Computed values

Crystal & Symmetry & measured & Theory & Stiffness matrix element C33 [GPa] & Stiffness matrix element C44 [GPa] & Stiffness matrix element C66 [GPa] \\
\hline
α-CuInSe2 & - & - & AM05 & 79.0 & 33.1 & 32.9 \\
ulexite (NaCaB5O6(OH)6·5H2O) & - & - & SCAN & 67.2 & 18.9 & 14.3 \\
zincite (ZnO) & - & C33 210.9 GPa (zincite, single crystal, 298 K), C44 42.5 GPa (hexagonal (6mm), single crystal), C66 44.3 GPa (hexagonal, class 6mm) & PBEsol & 216 & 36.2 & 39.9 \\
Si2ON2 & Cmc21 & - & B3LYP & 352 & 146 & 79.9 \\
chlorargyrite (AgCl) & - & C44 6.2 GPa (295 K) & vdW-DF-cx & 77.2 & 3.7 & 3.7 \\
alpha-PbAlO(BO3) & - & - & BEEF-vdW & 132 & 78.9 & 49.8 \\
B1 MgO & - & C44 155 GPa (periclase, single crystal, 298 K, adiabatic) & BLYP & 251 & 144 & 144 \\
MnP-type NiSi & Pnma & - & BLYP & 192 & 78.7 & 95.5 \\
hcp Gd & P63/mmc & C33 71.23 GPa (quoted from Palmer), C44 20.8 GPa (single crystal) & B3LYP & 71.6 & 24.7 & 25.0 \\
LiCaAlF6 & P-31c & - & r2SCAN+D4 & 114 & 55.0 & 39.9 \\
scheelite-type BaWO4 & - & - & PBEsol & 83.3 & 27.0 & 35.7 \\
MnSiO3 clinopyroxene & - & - & rev-vdW-DF2 & 234 & 52.2 & 39.2 \\